First-principles data

Compound, Space group, System, experimental value, Functional, Remark, Result
MgNaSb, "P4/nmm, #129", -1.2% (001) biaxial strain, "unstrained MgNaSb (P4/nmm): a = 4.653, c = 7.64 Å (diffraction)", DFT-PBE, -, length of lattice vector a 4.602 Å; cell parameter along the c axis 7.750 Å; crystal density 3.421 g cm⁻³; mean nearest-neighbour (NN) spacing 3.006 Å; shortest Mg–neighbor distance in the first coordination shell 2.904 Å; distance from magnesium to the furthest atom in its first coordination sphere 3.599 Å
cubic CaCsBr₃, -, -, -, RPBE, -, calculated energy gap 4.72 eV
Zn₂MgCd₃O₆, "P31m, #157", -, -, WC, -, calculated minimum vertical band gap 0.221 eV
Te-I, -, uniaxial strain ε = -2.25% along [112̄0], unstrained Te (P3121): volume = 33.94 Å³/atom (diffraction), DFT-PBEsol, -, mean atomic volume 31.7 Å3/atom
WVS₂Se₂, "P3m1, #156", constrained to the NbWS₂Se₂ lattice, -, rev-vdW-DF2, -, mean nearest-neighbour (NN) spacing 2.448 Å; average of the 6 shortest interatomic distances from the V site 2.443 Å
Mg2ZnO3, P-3m1, -1% uniaxial strain along [0001], -, PET-OMAD-S (machine-learned potential), without LO-TO splitting, highest phonon wavenumber at q = 0 (without LO–TO splitting) 613 cm⁻¹
SnGeSi₁₄, "P4̄2m, #111", -, -, DFT-PBEsol, without LO-TO splitting, highest phonon wavenumber at q = 0 (without LO–TO splitting) 492 cm⁻¹
PtZnF₆, "R3̄m, #166", -, -, PBE0@PBE, -, calculated minimum vertical band gap 5.672 eV
Ga₆Na₃K, "I4mm, #107", -1.5% (001) biaxial strain, -, DFT (LDA), -, (001) out-of-plane strain 0.674 %
Ga2AlP3, C222, -1.5% biaxial strain in the (010) plane, -, PBE0@PBE, -, calculated minimum vertical band gap 2.839 eV
Ti₂ZrO₆, "C2, #5", -, -, WC, doubtful: it includes the strain energy of another functional's geometry, ΔEf -3.05 eV per atom
Ge₃Hf₃N₈, "P6̄, #174", -1% (0001) biaxial strain, -, DFT-r2SCAN, -, mean atomic volume 14.4 Å3/atom